When GaLaSi2 (space group #164) (keeping the LaAlSi2 lattice) is calculated with DFT-PBEsol (remark: without LO-TO splitting), the highest optical phonon frequency at Γ is 359 cm⁻¹.

We ran DFT-PBEsol on gamma-Sr2GeSe4 (remark: without LO-TO splitting) and found that its highest optical phonon frequency at Γ is 278 cm⁻¹.

We ran PET-OMat-S (machine-learned potential) on AgMo3 (space group #10) (remark: without LO-TO splitting) and found that its highest optical phonon frequency at Γ is 229 cm⁻¹.

When NbAlO4 (space group #216) (pressurized to 8 GPa) is calculated with DFT-r2SCAN (remark: without LO-TO splitting), the highest optical phonon frequency at Γ is 1145 cm⁻¹.

We ran r²SCAN+D3(BJ) on Mo3S3Se2Te (space group #156) (uniaxial [1-100] strain of +1.6%, laterally clamped) (remark: without LO-TO splitting) and found that its highest optical phonon frequency at Γ is 449 cm⁻¹.

We ran DFT-PBEsol on Mg2SiO4 (space group #164) ((0001) plane strained biaxially by +3%, remaining dimensions unchanged) (remark: without LO-TO splitting) and found that its highest optical phonon frequency at Γ is 931 cm⁻¹. Experiment gives unstrained Mg2SiO4 (spinel, Fd-3m) a highest zone-centre phonon of 837 cm⁻¹ (powder, micro-Raman).

When AgY2Cd (space group #123) ((001) biaxial strain, ε = -1.2%) is calculated with DFT-HSE06 (remark: without LO-TO splitting), the highest optical phonon frequency at Γ is 151 cm⁻¹.

We ran PET-OMat-S+D3(BJ) (machine-learned potential) on VNO2F6 (space group #65) (pressurized to 3 GPa) (remark: without LO-TO splitting) and found that its highest optical phonon frequency at Γ is 2459 cm⁻¹.

When SnIn2ZnO6 (space group #146) (uniaxial strain ε = +1.2% along [0001]) is calculated with DFT-PBEsol (remark: without LO-TO splitting), the highest optical phonon frequency at Γ is 606 cm⁻¹.

We ran PET-OMAD-S (machine-learned potential) on Ti2Se (space group P63/mmc) (on the lattice of Ti2Te) (remark: without LO-TO splitting) and found that its highest optical phonon frequency at Γ is 251 cm⁻¹.

When ZnLa3Mg2 (space group #65) is calculated with DFT-PBEsol (remark: without LO-TO splitting), the highest optical phonon frequency at Γ is 213 cm⁻¹.

When alpha-SnS (space group #62) ((100) biaxial strain, ε = -1%) is calculated with DFT-PBEsol (remark: doubtful: it relaxed to a cell whose proportions differ from the given one's by over 8%; without LO-TO splitting), the highest optical phonon frequency at Γ is 273 cm⁻¹.

When OsKF6 (space group #148) is calculated with SevenNet-0 (machine-learned potential) (remark: without LO-TO splitting), the highest optical phonon frequency at Γ is 612 cm⁻¹.

We ran DFT-PBEsol on GaNi2Ti (space group #123) (remark: without LO-TO splitting) and found that its highest optical phonon frequency at Γ is 303 cm⁻¹.

We ran DFT-HSE06 on Al2CoY (space group #63) (uniaxial [100] strain of +1.5%, laterally clamped) (remark: without LO-TO splitting) and found that its highest optical phonon frequency at Γ is 337 cm⁻¹.

When Hg2Mg3Se3Te2 (space group #8) is calculated with DFT-r2SCAN (remark: without LO-TO splitting), the highest optical phonon frequency at Γ is 295 cm⁻¹.

When Ba2PdAuP2 (space group P-6m2) (at 4 GPa) is calculated with DFT-r2SCAN (remark: without LO-TO splitting), the highest optical phonon frequency at Γ is 275 cm⁻¹.

When TaAsO5 (space group #129) (uniaxial strain ε = -2.4% along [110]) is calculated with DFT-PBEsol (remark: without LO-TO splitting), the highest optical phonon frequency at Γ is 999 cm⁻¹.

When Tl2SnHg2Te4 (space group C2/m) is calculated with DFT-r2SCAN (remark: without LO-TO splitting), the highest optical phonon frequency at Γ is 130 cm⁻¹.

We ran PET-OMat-S (machine-learned potential) on InGaAsP (space group P-4m2) (+1.5% uniaxial strain along [001], other dimensions held) (remark: without LO-TO splitting) and found that its highest optical phonon frequency at Γ is 321 cm⁻¹.

When ZnCdGe2Sb4 (space group #82) is calculated with DFT (LDA) (remark: without LO-TO splitting), the highest optical phonon frequency at Γ is 224 cm⁻¹.

We ran DFT-r2SCAN on Zn2Pt2IrNiTa2 (space group #21) ((001) biaxial strain, ε = +0.8%) (remark: without LO-TO splitting) and found that its highest optical phonon frequency at Γ is 223 cm⁻¹.

We ran DFT-r2SCAN on MgCdS2 (space group R3m) (remark: without LO-TO splitting) and found that its highest optical phonon frequency at Γ is 337 cm⁻¹.

We ran DFT-HSE06 on RuCo2VTa2 (space group #12) (remark: without LO-TO splitting) and found that its highest optical phonon frequency at Γ is 344 cm⁻¹.

We ran SevenNet-l3i5 (machine-learned potential) on Ga2AlNAs2 (space group #44) (uniaxial strain ε = +1.5% along [100]) (remark: without LO-TO splitting) and found that its highest optical phonon frequency at Γ is 441 cm⁻¹.

When CdCa3BaTe5 (space group #8) (keeping the BaSrCa3Te5 lattice) is calculated with DFT-r2SCAN (remark: without LO-TO splitting), the highest optical phonon frequency at Γ is 182 cm⁻¹.

We ran DFT (LDA) on Hg3SSeTe (space group #8) (remark: without LO-TO splitting) and found that its highest optical phonon frequency at Γ is 259 cm⁻¹.

We ran DFT (LDA) on black P (space group Cmce) (+1.5% shear strain between [100] and [001]) (remark: without LO-TO splitting) and found that its highest optical phonon frequency at Γ is 465 cm⁻¹. When unstrained P (orthorhombic A17 black phosphorus, Cmce) is measured, the highest zone-centre phonon is 467 cm⁻¹ (Raman).

We ran DFT-PBEsol on Al2GaBP4 (space group #160) ((0001) biaxial strain, ε = +2.4%) (remark: without LO-TO splitting) and found that its highest optical phonon frequency at Γ is 718 cm⁻¹.

When CoB2O4 (space group #15) is calculated with PET-OMat-S (machine-learned potential) (remark: not the ground state; without LO-TO splitting), the highest optical phonon frequency at Γ is 1095 cm⁻¹.

We ran PET-OMAD-S (machine-learned potential) on La2Ge2Se (space group R-3m) (at 2 GPa) (remark: without LO-TO splitting) and found that its highest optical phonon frequency at Γ is 210 cm⁻¹.

We ran DFT-HSE06 on SrGeF6 (space group #148) (remark: without LO-TO splitting) and found that its highest optical phonon frequency at Γ is 655 cm⁻¹.